{"compound": "(10-10)-oriented wurtzite zinc(II) oxide surface", "method": "r2SCAN+rVV10", "VBM depth below vacuum [eV]": 5.89, "measured": "ionisation energy 7.82 eV ((10-10) face)"}
{"compound": "K3Ta3O6(BO3)2", "space_group": "P-62m", "system": "(0001) surface", "method": "DFT-r2SCAN", "VBM depth below vacuum [eV]": 5.78}
{"compound": "(0001)-oriented rhombohedral PbMgO3 surface", "space_group": "R-3", "method": "DFT-r2SCAN", "VBM depth below vacuum [eV]": 6.38}
{"compound": "Mg4HgS5", "space_group": "R3m", "system": "(11-20) surface", "method": "r2SCAN+rVV10", "VBM depth below vacuum [eV]": 6.03}
{"compound": "(001)-oriented tetragonal KLaTe4 surface", "space_group": "P4/nbm", "method": "DFT-r2SCAN", "VBM depth below vacuum [eV]": 2.10}
{"compound": "(001)-oriented monoclinic Ba2(CN2)I2 surface", "space_group": "C2/m", "method": "DFT-r2SCAN", "VBM depth below vacuum [eV]": 6.28}
{"compound": "(100)-oriented tetragonal TaVO4 surface", "space_group": "I4_1md", "method": "DFT-r2SCAN", "VBM depth below vacuum [eV]": 5.21}
{"compound": "V7O13", "space_group": "P-1", "system": "(103) surface", "method": "r2SCAN+U+rVV10", "VBM depth below vacuum [eV]": 5.33}
{"compound": "HgTeSe2", "space_group": "C2/m", "system": "(100) surface", "method": "r2SCAN+rVV10", "VBM depth below vacuum [eV]": 5.28}
{"compound": "orthorhombic BiMg2O2(AsO4)", "space_group": "Cmcm", "system": "(130) surface", "method": "DFT-r2SCAN", "VBM depth below vacuum [eV]": 5.88}
{"compound": "(21-34)-oriented rhombohedral La3YO6 surface", "space_group": "R-3", "method": "DFT-r2SCAN", "VBM depth below vacuum [eV]": 4.27}
{"compound": "Ga2Sn2S5", "space_group": "Pna21", "system": "(100) surface", "method": "DFT-r2SCAN", "VBM depth below vacuum [eV]": 5.30}